Simulation summary

GGA-PBEsol run on neodymium bismuth oxide Nd2BiO2 (No. 139), +1% (001) biaxial strain finished: lattice parameter along the a axis = 3.967 Å, lattice parameter c = 13.50 Å, ρ = 8.277 g cm⁻³, mean NN distance = 2.547 Å, shortest center-to-vertex distance in the Nd coordination polyhedron = 2.286 Å, maximum distance from Nd to its first-shell neighbors = 2.286 Å [measured: unstrained Nd2BiO2 (I4/mmm): a = 3.993 Å (powder)]
GGA-PBE run on ordered GaAs0.2Sb0.8 (No. 44), uniaxial strain ∥ [100]: -0.75% finished: lattice parameter along the a axis = 4.313 Å, unit-cell edge length b = 21.66 Å, lattice parameter c = 6.119 Å, ρ = 5.290 g cm⁻³, mean NN distance = 2.611 Å, shortest center-to-vertex distance in the Sb coordination polyhedron = 2.666 Å
r2SCAN meta-GGA run on Ti4V3N7 (C2/m), +1% uniaxial strain along [100] finished: lattice parameter along the a axis = 9.850 Å, unit-cell edge length b = 2.943 Å, lattice parameter c = 8.943 Å, ρ = 5.692 g cm⁻³, mean NN distance = 2.057 Å, shortest center-to-vertex distance in the N coordination polyhedron = 2.014 Å
GGA-PBE run on sodium tin oxide Na4SnO4 (No. 2), uniaxial strain ∥ [001]: +2% finished: lattice parameter along the a axis = 5.924 Å, unit-cell edge length b = 5.934 Å, lattice parameter c = 9.150 Å, ρ = 3.228 g cm⁻³, mean NN distance = 2.154 Å, shortest center-to-vertex distance in the O coordination polyhedron = 1.973 Å
GGA-PBE run on ordered Ga0.75Al0.25P0.25Sb0.75 (No. 8) finished: lattice parameter along the a axis = 14.14 Å, unit-cell edge length b = 4.278 Å, lattice parameter c = 7.393 Å, ρ = 4.769 g cm⁻³, mean NN distance = 2.539 Å, β (conventional cell) = 100.0 deg
GGA-PBEsol run on NbW2Mo (Cmm2) finished: lattice parameter along the a axis = 3.171 Å, unit-cell edge length b = 4.493 Å, lattice parameter c = 8.979 Å, ρ = 14.45 g cm⁻³, mean NN distance = 2.718 Å, shortest center-to-vertex distance in the W coordination polyhedron = 2.703 Å
GGA-PBEsol run on pyrite FeS2 (Pa-3) finished: lattice parameter along the a axis = 5.328 Å, ρ = 5.268 g cm⁻³, mean NN distance = 2.191 Å [measured: a = 5.41 Å (pyrite), density 4.9 g/cm³ (pyrite)]
r2SCAN meta-GGA run on Ga2InN12Sc8Y (No. 12) finished: lattice parameter along the a axis = 9.031 Å, unit-cell edge length b = 9.025 Å, lattice parameter c = 7.145 Å, ρ = 5.235 g cm⁻³, mean NN distance = 2.212 Å, β (conventional cell) = 108.4 deg
GGA-PBEsol run on KLaHfTiO6 (Pmm2), -1.2% biaxial strain in the (100) plane finished: lattice parameter along the a axis = 4.015 Å, unit-cell edge length b = 15.74 Å, lattice parameter c = 3.984 Å, ρ = 6.598 g cm⁻³, mean NN distance = 2.093 Å, shortest center-to-vertex distance in the O coordination polyhedron = 1.858 Å
GGA-PBEsol run on ordered Hf0.25Zr0.25Ti0.5Si (No. 6), uniaxial strain ∥ [010]: +1.5% finished: lattice parameter along the a axis = 5.110 Å, unit-cell edge length b = 3.752 Å, lattice parameter c = 6.659 Å, ρ = 6.214 g cm⁻³, mean NN distance = 2.533 Å, shortest center-to-vertex distance in the Si coordination polyhedron = 2.433 Å
r2SCAN meta-GGA run on 51R-CSi (No. 160), uniaxial strain ∥ [0001]: -0.75% finished: lattice parameter along the a axis = 3.080 Å, lattice parameter c = 127.5 Å, ρ = 3.242 g cm⁻³, mean NN distance = 1.880 Å, shortest center-to-vertex distance in the C coordination polyhedron = 1.877 Å, maximum distance from C to its first-shell neighbors = 1.885 Å [measured: unstrained CSi (51R(1), R3m): a = 3.073 Å; unstrained CSi (51R, R3m): density 3.218 g/cm³ (300 K)]
GGA-PBEsol run on Ru4GeSi3 (R3), +1.5% biaxial strain in the (0001) plane finished: lattice parameter along the a axis = 6.759 Å, lattice parameter c = 8.183 Å, ρ = 8.636 g cm⁻³, mean NN distance = 2.407 Å, shortest center-to-vertex distance in the Si coordination polyhedron = 2.406 Å, maximum distance from Si to its first-shell neighbors = 2.986 Å
GGA-PBEsol run on InB2N2P (Cm) finished: lattice parameter along the a axis = 15.70 Å, unit-cell edge length b = 3.019 Å, lattice parameter c = 9.470 Å, ρ = 3.608 g cm⁻³, mean NN distance = 1.572 Å, β (conventional cell) = 126.7 deg
GGA-PBE run on Pt2Ni2GeSi3 (Pm), -1.6% biaxial strain in the (100) plane finished: lattice parameter along the a axis = 5.468 Å, unit-cell edge length b = 3.475 Å, lattice parameter c = 5.885 Å, ρ = 9.867 g cm⁻³, mean NN distance = 2.362 Å, shortest center-to-vertex distance in the Ni coordination polyhedron = 2.296 Å
PBE+U run on strontium scandium vanadium oxide Sr2ScVO5 (No. 46) finished: lattice parameter along the a axis = 15.54 Å, unit-cell edge length b = 5.992 Å, lattice parameter c = 5.774 Å
r2SCAN meta-GGA run on rock salt NY (No. 225) finished: lattice parameter along the a axis = 4.896 Å, ρ = 5.824 g cm⁻³, mean NN distance = 2.448 Å [measured: a = 4.877 Å (NaCl type, 296 K), density 5.89 g/cm³ (X-ray density)]
r2SCAN meta-GGA run on zirconium tungsten silicide Zr4WSi5 (No. 166), under an applied pressure of 2 GPa finished: lattice parameter along the a axis = 3.753 Å, lattice parameter c = 45.55 Å, ρ = 6.181 g cm⁻³, mean NN distance = 2.629 Å, shortest center-to-vertex distance in the Si coordination polyhedron = 2.502 Å, maximum distance from Si to its first-shell neighbors = 2.688 Å
GGA-PBEsol run on iron nickel platinum boride Fe2NiPtB4 (No. 6), -1% (001) biaxial strain finished: lattice parameter along the a axis = 3.933 Å, unit-cell edge length b = 3.081 Å, lattice parameter c = 5.527 Å, ρ = 10.13 g cm⁻³, mean NN distance = 1.961 Å, shortest center-to-vertex distance in the B coordination polyhedron = 1.819 Å
GGA-PBE run on InGa3O6 (Cm), +1.5% biaxial strain in the (001) plane finished: lattice parameter along the a axis = 13.00 Å, unit-cell edge length b = 3.225 Å, lattice parameter c = 5.963 Å, ρ = 5.729 g cm⁻³, mean NN distance = 1.916 Å, shortest center-to-vertex distance in the Ga coordination polyhedron = 1.844 Å
GGA-PBEsol run on kotulskite (PdTe) finished: lattice parameter along the a axis = 4.159 Å, lattice parameter c = 5.612 Å, ρ = 9.244 g cm⁻³, mean NN distance = 2.781 Å [measured: a = 4.13, c = 5.66 Å (NiAs type), density 9.18 g/cm³ (kotulskite, nickeline type)]
GGA-PBEsol run on Na2Ni2CS (P4mm) finished: lattice parameter along the a axis = 3.553 Å, lattice parameter c = 8.122 Å, ρ = 3.359 g cm⁻³, mean NN distance = 2.288 Å, shortest center-to-vertex distance in the S coordination polyhedron = 2.328 Å, maximum distance from S to its first-shell neighbors = 2.328 Å
GGA-PBEsol run on Co-Pt-Ni compound CoPt2Ni (No. 47) finished: lattice parameter along the a axis = 2.667 Å, unit-cell edge length b = 3.616 Å, lattice parameter c = 5.338 Å, ρ = 16.38 g cm⁻³, mean NN distance = 2.612 Å, shortest center-to-vertex distance in the Ni coordination polyhedron = 2.614 Å
rev-vdW-DF2 run on ordered W0.5Mo0.5S0.75Te1.25 (No. 6), -1.2% (001) biaxial strain finished: lattice parameter along the a axis = 5.791 Å, unit-cell edge length b = 3.347 Å, lattice parameter c = 13.66 Å, ρ = 8.112 g cm⁻³, mean NN distance = 2.595 Å, shortest center-to-vertex distance in the Te coordination polyhedron = 2.698 Å
GGA-PBE run on ordered LiTa0.5Nb0.5O3 (No. 146), +1.5% (0001) biaxial strain finished: lattice parameter along the a axis = 5.329 Å, lattice parameter c = 14.40 Å, ρ = 5.399 g cm⁻³, mean NN distance = 1.975 Å, shortest center-to-vertex distance in the Li coordination polyhedron = 2.182 Å, maximum distance from Li to its first-shell neighbors = 2.356 Å